Calculated properties

Crystal  Space group  System  Theory  Remark  Result  experiment
δ-NbNi₃  -  -  r2SCAN  -  volume 12.0 Å³ per atom  volume 12.44 Å³/atom (diffraction)
Ti3Cu2AgS8  R-3m  -  PBEsol  -  density of states within about 0.4 eV of the Fermi level 0.410 states/eV per atom  -
BaIrSnO6  P312  -  SevenNet-l3i5 (machine-learned potential)  -  lowest optical phonon at the zone centre (negative if imaginary) 80.92 cm⁻¹  -
gamma-ZrH  P4₂/mmc  +0.8% equibiaxial strain in (001)  PET-MAD-S 1.6 (machine-learned potential)  without LO-TO splitting  top optical phonon 1420 cm⁻¹  -
CaTi₂O₅  P1̄  keeping the CaGe₂O₅ lattice  r2SCAN  -  mean electron mass 1.31 electron masses  -
BiSbSe₃  P1̄  -  HSE06  -  calculated band gap 0.97 eV  -
BeFe2Si  Fm-3m  -  PBEsol+SOC  -  calculated band gap 0.00 eV  -
C₄H₁₀N₄O₂  P1̄  under an applied pressure of 1 GPa  r²SCAN+D3(BJ)  doubtful: the cells may differ in a second way, such as a distortion that only some of them made, so their differences needn't come from the stated change  mean electron mass 2.28 electron masses  -
Ta₅Ru  C2/m  -1.5% equibiaxial strain in (001)  PBEsol  -  calculated band gap 0.00 eV  -
GaSCl  Amm2  -0.75% equibiaxial strain in (001)  rev-vdW-DF2  -  hole mass (harmonic mean over directions) 1.586 m_e; energy relative to the unstrained cell 0.955 meV/atom; mean in-plane stress, positive in tension -0.553 GPa  -
Mn₅Co₆Ga  Cmmm  -  PBEsol  -  longitudinal speed of sound in a polycrystal 6.636 km/s; transverse speed of sound in a polycrystal 3.649 km/s; elastic Debye temperature 542.6 K  -
BaO2  I41/amd  -  LDA  -  volume 23.3 Å³ per atom  BaO2 (I4/mmm): volume 16.52 Å³/atom (diffraction)
LiMnZrS₄  Imma  -  PBEsol  -  net moment 0.53 μB per atom  -
TaGeW₂Si₂  Amm2  -  WC  -  density of states within about 0.2 eV of the Fermi level 0.574 states/eV per atom  -
MnFe₂PdPt₂  P4mm  -  r2SCAN  not the ground state  elastic constant C13 155.1 GPa; elastic constant C33 270.9 GPa; elastic constant C44 97.77 GPa; largest spin moment on one atom 4.118 μB; Poisson's ratio (Hill average) 0.316; longitudinal speed of sound in a polycrystal 4.774 km/s  -
ZnSnO₃  R3̄c  -  HSE06+BSE  -  refractive index at 589 nm with excitons 2.135  -
PbCd₄Se₅  Imm2  uniaxial strain ∥ [001]: -4.5%  r2SCAN  -  energy relative to the unstrained cell 2.930 meV/atom; uniaxial stress, positive in tension -0.567 GPa  -
BeO  P4₂/mnm  -  HSE06  -  calculated smallest direct gap 9.222 eV; hole mass (harmonic mean over directions) 1.119 m_e  BeO (P63mc): band gap 10.6 eV
HfSnO4  Cmmm  -  r2SCAN  -  shear modulus (Hill average) 105.2 GPa; Young's modulus (Hill average) 272.2 GPa; Poisson's ratio (Hill average) 0.294; longitudinal speed of sound in a polycrystal 6.660 km/s; transverse speed of sound in a polycrystal 3.597 km/s  -
Cd₄Mg₂SeTe₅  Cm  -  PET-OMAD-S (machine-learned potential)  -  shear modulus (Hill average) 12.69 GPa; Young's modulus (Hill average) 34.34 GPa; Poisson's ratio (Hill average) 0.353; longitudinal speed of sound in a polycrystal 3.302 km/s; transverse speed of sound in a polycrystal 1.572 km/s; elastic Debye temperature 164.5 K  -
C₂H₄N₂NiS₄  P2₁/c  -  HSE06  -  mean electron mass 2.91 electron masses  -
Co₂Ag₂CuRh  C2/m  -  LDA  -  net moment 0.68 μB per atom  -
CrPd₅Te  P4/mmm  under an applied pressure of 16 GPa  HSE06  -  largest spin moment on one atom 3.759 μB  -
Sr₂CaGa₂P₄  P1  uniaxial strain ∥ [100]: +1.5%  HSE06  -  calculated band gap 1.84 eV  -
C₄H₄I₂ZnN₂  Imma  under an applied pressure of 6 GPa  rVV10  -  volume 12.5 Å³ per atom  -
CClSb  I4mm  under an applied pressure of 1.5 GPa  r²SCAN+D3(BJ)  -  hole mass (harmonic mean over directions) 0.881 m_e; elastic constant C11 11.41 GPa; elastic constant C12 16.61 GPa; elastic constant C13 4.68 GPa; elastic constant C33 43.99 GPa  -
CoPd₂NiSi₄  Pm  -  PBEsol  -  volume 13.1 Å³ per atom  -
AuAl  P2₁/m  -  HSE06  -  energy of formation -0.41 eV per atom  AuAl (β): formation enthalpy -77.4 kJ/mol, or -0.401 eV/atom
InAl₅Sb₆  Pm  +0.5% equibiaxial strain in (001)  PBEsol  -  volume 30.4 Å³ per atom  -
SrLaFeSnO₆  Pc  -  PBEsol  not the ground state  bulk modulus 161 GPa  -
Al₃S₄  P4̄3m  -  OFR2  -  volume 19.8 Å³ per atom  -
Ir3NiSi2  I-42d  -  HSE06  -  density of states within about 0.4 eV of the Fermi level 0.376 states/eV per atom  -